According to WC, the Al_Si defect in ZrBeSi (space group P6₃/mmc, no. 194) (1/8 substitution) has a substitution energy of 1.35 eV. According to PBE+D3(BJ), NbSeSBr₂ (space group P1̄, no. 2) (remark: doubtful) has an electron effective mass of 1.92 electron masses. Measurements on InSe (R3m) find a smallest direct gap of 1.35 eV (rhombohedral). According to MS2, gamma-InSe (space group R3m) has a computed smallest direct gap of 0.651 eV. According to HSE06@PBE, a (100)-oriented rutile MgF₂ surface (space group P4₂/mnm, no. 136) (9.3 Å thick) has an electron affinity of 2.62 eV. At the PBE+D3(BJ) level, a (112̄0)-oriented ordered AlP₀.₅Sb₀.₅ surface (space group P3m1, no. 156) (8.2 Å thick) shows an ionization energy of 5.11 eV. Measurements on unstrained SnO (P4/nmm) find a band gap of 0.7 eV (indirect, approximate). According to r²SCAN, SnO (space group Pmn2₁, no. 31) (ε_biaxial = +2.4%, strain plane (010)) has a computed widest gap near the Fermi level of 1.762 eV and a computed gap between filled and empty levels of 1.762 eV. At the GGA-PBE level, an ultrathin sheet of ordered W₀.₅Mo₀.₅Te₂ (space group Pmma, no. 51) (N = 2 layers) shows an electron affinity of 3.75 eV. As measured, bulk AlAs (phase not stated) has a smallest direct gap of 3.13 eV (4 K). According to HSE06@PBE, a (001)-oriented SC16 AlAs surface (3.5 Å thick) has a computed smallest direct gap of 2.900 eV. At the GGA-PBEsol level, the (11-20) surface of TaNbC2 (space group P-6m2) (9.2 Å film) shows a mean distance to the nearest neighbour of 2.083 Å, a distance between the film's outermost nuclei of 7.904 Å and a shortest distance between two atoms of 2.020 Å. At the r2SCAN+D3(BJ) level, a neutral Zn vacancy in Zn2GaAl3O8 (space group R-3m) (28-atom cell) shows a net spin moment of the cell of 2 μB and a largest spin moment on one atom of 0.322 μB. At the MACE-MPA-0 (machine-learned potential) level, a (111)-oriented CeSn₃ surface (space group Pm3̄m, no. 221) (10.9 Å thick) shows a surface energy of 0.66 J/m². According to HSE, the V_Zr⁰ defect (site 2 of 2) in a sheet of Zr₃S₄Se₂ (27-atom supercell) (remark: doubtful) has a work function of 6.77 eV. According to revPBE, InGaAsN (space group I2₁2₁2₁, no. 24) (remark: doubtful: it includes the strain energy of another functional's geometry) has a formation energy of -0.06 eV per atom. At the PBEsol+D3(BJ) level, a (101̄0)-oriented wurtzite AlN surface (space group P6₃mc, no. 186) (10.8 Å thick) (remark: doubtful: it includes the strain energy of another functional's geometry) shows a surface energy of 2.95 J/m². At the PBE+D3(BJ) level, a (010)-oriented GeSi₂N₄ surface (space group P2₁/m, no. 11) (4.4 Å thick) shows an electron affinity of 5.38 eV. According to MACE-MPA-0+D3(BJ) (machine-learned potential), ScInTa₂O₈ (space group P2, no. 3) has a bulk modulus of 171 GPa. According to PBE+D3(BJ), a (101̄0)-oriented TlSe surface (space group P6₃/mmc, no. 194) (13.5 Å thick) (remark: doubtful: it includes the strain energy of another functional's geometry) has a surface energy of 0.24 J/m². At the PET-OMAD-S (machine-learned potential) level, HfZrGa (space group Ima2, no. 46) shows a volume of 19.4 Å³ per atom. According to GGA-PBEsol, a (010)-oriented AuCuSn₈ surface (space group C222, no. 21) (11.6 Å thick) has a work function of 4.08 eV. According to GGA-PBEsol, Hf substituting for Zr in ZrTaAlC (space group P-6m2) (25% Hf) has a density of states within about 0.4 eV of the Fermi level of 0.336 states/eV per atom. When CuCr2Se4 (spinel, Fd-3m) is measured, the ordered moment is 2.3179 μB (for Cr, 298 K, B site). According to DFT-LDA, CuCr₂Se₄ (space group I4₁/amd, no. 141) has a density of states within about 0.4 eV of the Fermi level of 0.377 states/eV per atom, a spin polarisation near the Fermi level of 63.47 % and a largest spin moment on one atom of 2.482 μB. At the r2SCAN+D3(BJ) level, an ultrathin sheet of InS (space group P6₃/mmc, no. 194) (N = 3 layers) shows an ionization energy of 6.22 eV. At the SevenNet-0 (machine-learned potential) level, ordered Sn₀.₅Si₀.₅O₂ (space group P2, no. 3) shows a bulk modulus of 22 GPa. Experiment gives RbCl (Fm-3m) a volume of 35.60 Å³/atom (diffraction). According to r²SCAN, rock-salt RbCl (space group Fm-3m) has a volume of 36.2 Å³ per atom.